{"compound": "Zn13Al2", "space_group": "R-3m", "system": "neutral H interstitial, 30-atom cell", "method": "HISS", "density of states within about 0.4 eV of the Fermi level [states/eV per atom]": 0.206}
{"compound": "NNbO", "space_group": "I41md", "method": "DFT-PBEsol", "volume [Å³/atom]": 13.0, "experiment": "NNbO (P21/c): volume 10.65 Å³/atom (diffraction)"}
{"compound": "MgNiO3(0001) surface", "space_group": "R-3", "system": "4.5-Å-thick slab", "method": "DFT-PBEsol", "surface energy [J/m2]": 1.07}
{"compound": "HfZr2Ti3N6", "space_group": "P2/m", "system": "neutral Ti vacancy (site 2 of 2), 24-atom cell", "method": "DFT-r2SCAN", "density of states within about 0.4 eV of the Fermi level [states/eV per atom]": 0.338}